First-principles data

According to PET-OMAD-S (machine-learned potential), cubic NaCaP (F4̄3m) has an atomic volume of 25 Å3/atom. According to r²SCAN+D3(BJ)-ATM, rhombohedral ordered Cs₀.₅Rb₀.₅SnBr₃ (R32) has an atomic volume of 38 Å3/atom. At the DFT-PBEsol level, tetragonal BaNi₂P₂ (I4/mmm) ((001) biaxial strain, ε = +2.4%) shows an atomic volume of 18 Å3/atom. At the PET-OMat-S (machine-learned potential) level, monoclinic ordered YScSe₁.₅S₀.₅ (Pm) ((001) biaxial strain, ε = -3%) shows an atomic volume of 21 Å3/atom. According to PET-OMat-S (machine-learned potential), orthorhombic ordered Mg₀.₇₅Cd₀.₂₅O (Cmmm) (pressurized to 10 GPa) has an atomic volume of 10 Å3/atom. According to AM05, η-AuSn₄ (Ccce) ((010) biaxial strain, ε = +0.8%) has an atomic volume of 25 Å3/atom. Experimentally, unstrained AuSn4 (Aea2) has a volume of 24.84 Å³/atom (diffraction). At the DFT (LDA) level, rhombohedral ZnAlPSe (R3m) shows an atomic volume of 21 Å3/atom. At the DFT (LDA) level, tetragonal CdSiN₂ (I4̄2d) (pressurized to 15 GPa) shows an atomic volume of 11 Å3/atom. According to r²SCAN+SOC, monoclinic YScAg₄ (C2/m) has an atomic volume of 20 Å3/atom. According to DFT-PBEsol, tetragonal LiIn₅ (P4/mmm) has an atomic volume of 24 Å3/atom. According to PET-OMat-S (machine-learned potential), tetragonal Zn₂PBr (I4̄2d) (-1.5% uniaxial deformation along [001]) has an atomic volume of 24 Å3/atom. At the DFT-r2SCAN level, tetragonal ScZrTi₂As₂ (I4mm) shows an atomic volume of 18 Å3/atom. According to PET-OMat-S (machine-learned potential), HfCuSn (P63mc) has an atomic volume of 19 Å3/atom. According to r²SCAN+SOC, InGa4PSb4 (R3m) has an atomic volume of 28 Å3/atom. According to DFT-PBEsol, monoclinic MgV₂O₆ (C2/m) (-1.2% uniaxial deformation along [100]) (remark: doubtful: a label or description may not fit the structure that was computed) has an atomic volume of 13 Å3/atom. Experiment gives unstrained MgV2O6 (C2/m) a volume of 11.28 Å³/atom (diffraction). At the DFT-HSE06 level, CaLaAgSeTe2 (Cmcm) shows an atomic volume of 30 Å3/atom. At the vdW-DF2 level, orthorhombic ZnSiAs₂ (Pna2₁) shows an atomic volume of 24 Å3/atom. According to DFT-HSE06, Nb4B2SnTe (P-6m2) (-2.4% uniaxial strain along [11-20]) has an atomic volume of 16 Å3/atom. At the PET-OMat-S (machine-learned potential) level, Ca3CoC4 (C2/m) (+0.5% biaxial strain in the (100) plane) (remark: doubtful: it relaxed to a cell whose proportions differ from the given one's by over 8%) shows an atomic volume of 16 Å3/atom. According to DFT-PBEsol, rhombohedral ordered Cd₀.₅Zn₀.₅In₂O₄ (R3m) ((0001) biaxial strain, ε = +0.8%) has an atomic volume of 13 Å3/atom. At the rVV10 level, L12 Ni₃Ge shows an atomic volume of 12 Å3/atom. At the DFT-r2SCAN level, tetragonal Cs₂Li₄Br₅Cl (I4̄2m) (pressurized to 1 GPa) shows an atomic volume of 28 Å3/atom. At the r²SCAN-L level, trigonal LiAu₂ZnAl (P3m1) shows an atomic volume of 17 Å3/atom. According to DFT (LDA), trigonal Pt₃Ag₂Cu (P3̄m1) has an atomic volume of 14 Å3/atom. At the DFT-r2SCAN level, Ba8NiPt3 (R-3m) shows an atomic volume of 45 Å3/atom. According to PET-MAD-S 1.6 (machine-learned potential), monoclinic TlAlCl₂F₄ (C2/m) has an atomic volume of 16 Å3/atom. According to DFT-PBEsol, orthorhombic GeTiO₄ (Pmmm) has an atomic volume of 10 Å3/atom. According to DFT (LDA), monoclinic ordered Cs₀.₂₅Na₀.₂₅K₀.₅I (P2/m) has an atomic volume of 41 Å3/atom. At the HISS level, tetragonal Ti₃WAl₂ (P4/mmm) shows an atomic volume of 16 Å3/atom. According to DFT (LDA), chalcopyrite AgTlSe₂ has an atomic volume of 28 Å3/atom. Experiment gives AgTlSe2 (P-31m) a volume of 28.01 Å³/atom (diffraction). According to LAK, β-MoB (Cmcm) (-0.5% biaxial strain in the (010) plane) has an atomic volume of 11 Å3/atom. Experimentally, unstrained MoB (I41/amd) has a volume of 10.23 Å³/atom (diffraction). According to PET-OMat-S (machine-learned potential), orthorhombic HfMoZrCN₂ (Cmcm) has an atomic volume of 12 Å3/atom.